Computed values

Q: What does DFT-PBEsol give for Ba2ZrPbO6 (P4/mmm, tetragonal) (under uniaxial strain of -2% in the [110] direction)?
A: The cell length a is 4.215 Å, the lattice constant c is 8.472 Å, the density ρ is 7.384 g/cm3, the average distance from each atom to its closest neighbor is 2.262 Å, the shortest bond length from O to its first coordination sphere is 2.068 Å and the maximum first-shell bond length around oxygen is 2.168 Å.

Task: estimate the PBE+D3(BJ) result for VPtTe4 (P2/m, monoclinic) (biaxially strained by -2% in the (001) plane).
Answer: cell length a 5.512 Å, cell parameter along the b axis 3.753 Å, lattice constant c 6.997 Å, density ρ 8.684 g/cm3, average distance from each atom to its closest neighbor 2.683 Å and shortest bond length from V to its first coordination sphere 2.690 Å

Task: estimate the PBE+D3(BJ) result for Tl4Ga4S3Se5 (P3m1) (-1% biaxial strain in the (0001) plane).
Answer: cell length a 3.839 Å, lattice constant c 32.51 Å, density ρ 6.352 g/cm3, average distance from each atom to its closest neighbor 2.549 Å, shortest bond length from Se to its first coordination sphere 2.501 Å and maximum first-shell bond length around selenium 2.674 Å

Q: What does DFT-PBE give for CdZn2Te3 (P3m1, trigonal)?
A: The cell length a is 4.466 Å, the lattice constant c is 11.00 Å, the density ρ is 5.470 g/cm3, the average distance from each atom to its closest neighbor is 2.703 Å, the shortest bond length from Cd to its first coordination sphere is 2.810 Å and the maximum first-shell bond length around cadmium is 2.847 Å.

In the lab, unstrained CaF2 (Fm-3m) shows a = 5.45 Å and a density of 3.19 g/cm³ (single crystal).
Q: What does DFT (LDA) give for CaF2 (Fm-3m, cubic) (biaxially strained by +1% in the (111) plane)?
A: The cell length a is 5.345 Å, the density ρ is 3.398 g/cm3, the average distance from each atom to its closest neighbor is 2.294 Å, the shortest bond length from Ca to its first coordination sphere is 2.294 Å, the maximum first-shell bond length around calcium is 2.321 Å and the lattice strain perpendicular to the (111) planes is -0.957 %.

In experiments on ZnO (P63mc), a = 3.252, c = 5.203 Å and the density is 5.606 g/cm³ (zincite).
Task: estimate the DFT-PBEsol result for wurtzite ZnO (P63mc).
Answer: cell length a 3.238 Å, lattice constant c 5.226 Å, density ρ 5.697 g/cm3 and average distance from each atom to its closest neighbor 1.973 Å

Q: What does PBE+D3(BJ) give for InGaSeTe (Cm, monoclinic) (biaxially strained by -1.5% in the (100) plane)?
A: The cell length a is 16.96 Å, the cell parameter along the b axis is 3.995 Å, the lattice constant c is 6.858 Å, the density ρ is 5.622 g/cm3, the average distance from each atom to its closest neighbor is 2.607 Å and the shortest bond length from Se to its first coordination sphere is 2.504 Å.

Q: What does DFT-PBE give for Hf3TiO8 (P4/mmm, tetragonal)?
A: The cell length a is 3.563 Å, the lattice constant c is 10.07 Å, the density ρ is 9.236 g/cm3, the average distance from each atom to its closest neighbor is 2.174 Å, the shortest bond length from Ti to its first coordination sphere is 2.150 Å and the maximum first-shell bond length around titanium is 2.150 Å.

Q: What does PBE+D3(BJ) give for TaWMo2S8 (Pmm2, orthorhombic) (under uniaxial strain of +2.4% in the [100] direction)?
A: The cell length a is 3.267 Å, the cell parameter along the b axis is 11.94 Å, the lattice constant c is 5.502 Å, the density ρ is 6.289 g/cm3, the average distance from each atom to its closest neighbor is 2.409 Å and the shortest bond length from S to its first coordination sphere is 2.401 Å.

As measured, unstrained SiO2 (hexagonal) has a density of 2650 kg/m³ (298 K).
Q: What does DFT-PBE give for SiO2 (C2, monoclinic) (biaxially strained by -1% in the (001) plane)?
A: The cell length a is 7.587 Å, the cell parameter along the b axis is 11.95 Å, the lattice constant c is 4.982 Å, the density ρ is 1.924 g/cm3, the average distance from each atom to its closest neighbor is 1.625 Å and the shortest bond length from O to its first coordination sphere is 1.613 Å.

Experimentally, HgS (phase not stated) at ambient pressure has a density of 8.1 g/cm³.
Q: What does DFT-PBE give for rock-salt HgS (Fm-3m) (at 8 GPa)?
A: The cell length a is 5.404 Å, the density ρ is 9.793 g/cm3, the average distance from each atom to its closest neighbor is 2.702 Å, the shortest bond length from Hg to its first coordination sphere is 2.702 Å, the maximum first-shell bond length around mercury is 2.702 Å and the ΔV/V_0 is -8.975 %.

Measurements on PdSn (Pnma) find a = 6.13 Å (oP8, on the paper's own axes).
Q: What does DFT (r2SCAN) give for PdSn (Pnma, orthorhombic)?
A: The cell length a is 6.155 Å, the cell parameter along the b axis is 3.918 Å, the lattice constant c is 6.476 Å, the density ρ is 9.576 g/cm3, the average distance from each atom to its closest neighbor is 2.668 Å and the shortest bond length from Pd to its first coordination sphere is 2.668 Å.

Q: What does DFT-PBE give for SnSi2Ge3 (P3m1, trigonal) (biaxially strained by -0.8% in the (11-20) plane)?
A: The cell length a is 4.067 Å, the lattice constant c is 20.16 Å, the density ρ is 4.491 g/cm3, the average distance from each atom to its closest neighbor is 2.459 Å, the shortest bond length from Sn to its first coordination sphere is 2.574 Å and the maximum first-shell bond length around tin is 2.664 Å.

In experiments on unstrained InSb (zincblende, F-43m), the density is 5780 kg/m³ (298 K).
Task: estimate the DFT-PBE result for InSb (Pmmn, orthorhombic) (biaxially strained by +1% in the (100) plane).
Answer: cell length a 4.278 Å, cell parameter along the b axis 6.102 Å, lattice constant c 4.473 Å, density ρ 6.729 g/cm3, average distance from each atom to its closest neighbor 3.065 Å and shortest bond length from Sb to its first coordination sphere 3.065 Å

Task: estimate the DFT-PBEsol result for ZrTa3Si4 (Pmm2).
Answer: cell length a 3.379 Å, cell parameter along the b axis 7.913 Å, lattice constant c 4.831 Å, density ρ 9.596 g/cm3 and average distance from each atom to its closest neighbor 2.645 Å

Q: What does DFT-PBEsol give for AuPd4In3 (P-6m2, hexagonal) (pressure: 5 GPa)?
A: The cell length a is 2.928 Å, the lattice constant c is 18.66 Å, the density ρ is 11.59 g/cm3, the average distance from each atom to its closest neighbor is 2.754 Å and the mean Pd-site bond distance (CN = 3) is 2.725 Å.

Q: What does DFT-PBE give for Zr2O3S (Pmm2, orthorhombic) (biaxially strained by +2% in the (001) plane)?
A: The cell length a is 4.036 Å, the cell parameter along the b axis is 7.390 Å, the lattice constant c is 6.908 Å, the density ρ is 4.231 g/cm3, the average distance from each atom to its closest neighbor is 2.117 Å and the shortest bond length from S to its first coordination sphere is 2.586 Å.

Task: estimate the DFT (r2SCAN) result for Ta2Nb3TiC6 (Pm, monoclinic) (under uniaxial strain of -3.6% in the [010] direction).
Answer: cell length a 5.493 Å, cell parameter along the b axis 3.038 Å, lattice constant c 7.789 Å, density ρ 9.717 g/cm3, average distance from each atom to its closest neighbor 2.191 Å and shortest bond length from Ta to its first coordination sphere 2.189 Å

Q: What does DFT (r2SCAN) give for Pb5C3Ge2 (P3m1, trigonal) (pressure: 1.5 GPa)?
A: The cell length a is 3.729 Å, the lattice constant c is 19.08 Å, the density ρ is 8.800 g/cm3, the average distance from each atom to its closest neighbor is 2.437 Å, the shortest bond length from C to its first coordination sphere is 2.274 Å and the maximum first-shell bond length around carbon is 2.297 Å.

As measured, NaMnF4 (P21/c) has a = 5.736, b = 4.892, c = 5.748 Å (single crystal, single-crystal X-ray diffraction, on the paper's own axes).
Q: What does DFT-PBE give for NaMnF4 (P2_1/c, monoclinic) (FM spin arrangement)?
A: The cell length a is 5.837 Å, the cell parameter along the b axis is 5.005 Å, the lattice constant c is 5.930 Å, the density ρ is 3.119 g/cm3, the average distance from each atom to its closest neighbor is 1.942 Å and the β angle of the conventional unit cell is 108.9 degrees.

Q: What does DFT (r2SCAN) give for AgCu2Al3 (Fmm2, orthorhombic) (biaxially strained by -0.8% in the (001) plane)?
A: The cell length a is 4.689 Å, the cell parameter along the b axis is 8.827 Å, the lattice constant c is 8.483 Å, the density ρ is 5.977 g/cm3, the average distance from each atom to its closest neighbor is 2.495 Å and the shortest bond length from Cu to its first coordination sphere is 2.344 Å.

Q: What does DFT-PBEsol give for a sheet of Bi2Te3?
A: The cell length a is 4.337 Å, the average distance from each atom to its closest neighbor is 3.076 Å and the thickness t measured between outermost atomic centres is 7.507 Å.

Measurements on CaSi (Cmcm) find a = 4.59, b = 10.795, c = 3.91 Å (diffraction, on the paper's own axes) and a density of 2.39 g/cm³ (orthorhombic, 298 K).
Q: What does DFT (r2SCAN) give for CrB-type CaSi?
A: The cell length a is 4.549 Å, the cell parameter along the b axis is 10.71 Å, the lattice constant c is 3.904 Å, the density ρ is 2.381 g/cm3 and the average distance from each atom to its closest neighbor is 2.766 Å.

Q: What does DFT (LDA) give for TaVSi4 (P2, monoclinic) (biaxially strained by +2% in the (100) plane)?
A: The cell length a is 4.606 Å, the cell parameter along the b axis is 13.06 Å, the lattice constant c is 4.721 Å, the density ρ is 6.996 g/cm3, the average distance from each atom to its closest neighbor is 2.525 Å and the shortest bond length from Si to its first coordination sphere is 2.480 Å.